DFT results

Compound	Space group	System	Functional	Remark	Result	experiment
trigonal Tc2CaO8	P-3m1	-	vdW-DF2	-	elastic stiffness constant C33 6.96 GPa; elastic stiffness constant C44 15.58 GPa; ν_VRH 0.223	-
Sb3Se2	I4/mmm	-	HSE06	-	computed electronic band gap 0.00 eV	-
tetragonal scandium oxide (Sc2O3)	P-42_1c	-	PET-MAD-S 1.6+D3(BJ) (machine-learned potential)	-	V/N 14.1 Å3/atom	Sc2O3 (Ia-3): volume = 11.92 Å³/atom (diffraction)
rhombohedral MoLi2NaF6	R-3	-3% [0001] uniaxial strain	MACE-MPA-0 (machine-learned potential)	without LO-TO splitting	highest Γ-point phonon frequency 503 1/cm	-
A-type Y2O3	P-3m1	+3.6% shear strain between [0001] and [11-20]	sX-LDA	-	computed electronic band gap 5.49 eV	unstrained Y2O3 (Ia-3): band gap = 5.6 eV (approximate value)
Mn3Pt2	P4/mmm	+1% uniaxial strain along [100]	r2SCAN	not the ground state	computed electronic band gap 0.00 eV	-
rhombohedral gallium antimonide (GaSb)	R-3m	-	r2SCAN	-	min. optical phonon freq. at Γ (imag. as negative) 41.91 1/cm; lattice thermal conductivity (κ_xx + κ_yy + κ_zz)/3 at 300 K 20.75 W/(m·K); phonon thermal conductivity κ_ph in the plane normal to c at 300 K 20.89 W/(m·K); c-axis component of the lattice thermal conductivity tensor at 300 K 20.49 W/(m·K); average lattice thermal conductivity of the isotopically pure crystal at 300 K 21.11 W/(m·K)	GaSb (F-43m): thermal conductivity = 40 W/(m K) (300 K); GaSb (cubic, F-43m): thermal conductivity = 0.33 W/(cm K), or 33 W/(m K) (300 K); GaSb (zincblende, F-43m): thermal conductivity = 0.32 W/(cm K) (single crystal, 300 K)
orthorhombic SnMg2GeN4	Pmn2_1	-	PET-OMat-S+D3(BJ) (machine-learned potential)	-	bulk elastic modulus 138 GPa	-